At the PET-MAD-S 1.6 (machine-learned potential) level, Cu2Cd2N in P4/mmm (pressure: 6 GPa) shows a volume per atom of 14.1 Å^3/atom.

According to PBE, LaYSc2O6 in P4/mmm has a volume per atom of 13.2 Å^3/atom.

At the PET-OMat-S (machine-learned potential) level, Na6MnO4 in P63mc shows a volume per atom of 14.2 Å^3/atom.

At the CHGNet 0.3.0 (machine-learned potential) level, Pb3Ti3WO12 in R3 shows a volume per atom of 18.4 Å^3/atom.

At the SCC-DFTB (tight binding) level, hcp Ag in P63/mmc shows a volume per atom of 19.3 Å^3/atom. In the lab, Ag (P63/mmc) shows a volume of 17.81 Å³/atom (diffraction).

At the PET-OMat-S (machine-learned potential) level, Sc2CuSiN4 in P-6m2 shows a volume per atom of 11.8 Å^3/atom.

At the WC level, WMoO6 in P21 (+1.6% biaxial strain in the (001) plane) shows a volume per atom of 13.8 Å^3/atom.

At the GFN1-xTB (tight binding) level, W2MoSnS8 in P-6m2 (remark: doubtful: it relaxed to a cell whose proportions differ from the given one's by over 8%) shows a volume per atom of 17.1 Å^3/atom.